TaLi₂SbO₆ [P2/c] was studied in HSE06 hybrid DFT, where its calculated bandgap equals 5.06 eV.
BiBrCl2 [Immm] was studied in r²SCAN+D4, where its volume per atom equals 32.1 Å³ per atom.
Within r2SCAN meta-GGA, Cd3Po2Se [Imm2] is found to have a mass per unit volume of 6.60 g/cm3, an energy relative to competing phases of 16 meV/atom, a cohesive energy (E_coh) of 2.16 eV per atom and a N(EF) of 0.00 per eV per atom.
Within DFT (PBE), Bi₂AuLa [P4/nmm] is found to have a volume per atom of 28.4 Å³ per atom.
Within r²SCAN with independent particles and HSE06's gap, SbOBr [P2₁/m] is found to have an abs. coeff. (350 nm) of 16.98 per μm.
HgPbO₂ [Pnma] was studied in HSE06 hybrid DFT, where its calculated smallest valence-to-conduction band separation at the same k-point equals 2.97 eV.
Y₃LiSiSe₆S [P2₁] was studied in r²SCAN+rVV10, where its volume per atom equals 22.3 Å³ per atom.
Within r²SCANh, InCd₂AsTe [R3m] is found to have a heat of formation of -0.25 eV per atom.
K3Sn2GeSb3 [P3m1] was studied in r²SCAN+rVV10, where its electron effective mass m* equals 0.15 m_e.
Be₂Ni₃Y [P6/mmm] was studied in DFT (PBEsol), where its electrical resistivity due to phonon scattering at room temperature along the least resistive direction equals 6.75 μΩ cm, its ratio of the largest to the smallest principal resistivity equals 2.73, its phonon-limited electrical resistivity at 77 K from the Ziman formula equals 1.40 μΩ cm, its temperature coefficient of resistivity (TCR) due to electron-phonon scattering at room temperature equals 0.41 % per K, its Drude relaxation time at room temperature equals 17.9 fs and its ħω_p (PBEsol) equals 4.84 eV.
CaCd2I4Br2 [Pmmn] was studied in r²SCAN+rVV10, where its heat of formation equals -1.20 eV per atom.
chalcopyrite CdSnP2 [I-42d] was studied in derived from a calculation of effective masses (r²SCAN on HSE06+D3's structure, without spin-orbit coupling), where its r2SCAN contrast between electron and hole directions equals 1.3.
Zn₂SeCl₂ [I4̄m2] was studied in r²SCAN+D4, averaged at 300 K, where its avg. mh* equals 0.88 m_e.
CrLi₂O₂F [P3̄m1] was studied in r²SCAN+U, where its largest atom-resolved magnetic moment equals 2.41 Bohr magnetons, its saturation magnetisation μ_0M_s equals 0.00 T and its FM stabilisation energy against the most favourable competing order equals -49 meV per magnetic atom.
Within r²SCAN+rVV10, CdInAsS [R3m] is found to have a heat of formation of -0.55 eV per atom.
PdNa₂P₂O₇ [Imm2] was studied in r²SCAN+rVV10, where its volume per atom equals 12.3 Å³ per atom. Measurements on PdNa2P2O7 (C2/c) find a volume of 12.96 Å³/atom (diffraction).
Within r²SCAN+rVV10, LiK₂BP₂ [P2₁/c] is found to have a heat of formation of -0.52 eV per atom.
KSi₄Se₁₀H₃ [P1̄] was studied in r²SCAN+rVV10, where its mass per unit volume equals 3.45 g/cm3 and its cohesive energy (E_coh) equals 3.48 eV per atom.
Y3Au3Sb4 [I-43d] was studied in r2SCAN meta-GGA, where its volume per atom equals 24.3 Å³ per atom. In the lab, Y3Au3Sb4 (I-43d) shows a volume of 23.66 Å³/atom (diffraction).
Pd₂BaLi₂ [P4/mmm] was studied in DFT (PBEsol), where its net magnetic moment μ equals 0.00 μ_B/atom.
Within r2SCAN meta-GGA, CrW₂B₄ [Immm] is found to have an rms electron velocity at the Fermi level of 3.49 10⁵ m/s.
Ta₂O₁₁C₄ [C2/m] was studied in r²SCAN, of the electrons alone, at long wavelengths, where its birefringence equals 0.203 and its refractive index (RI) equals 1.813.
Within r²SCAN+rVV10, SnCa₅Sb₂ [I4/mcm] is found to have a heat of formation of -1.03 eV per atom.
La₂CF [P3̄m1] was studied in DFT (PBEsol), where its volume per atom equals 21.4 Å³ per atom.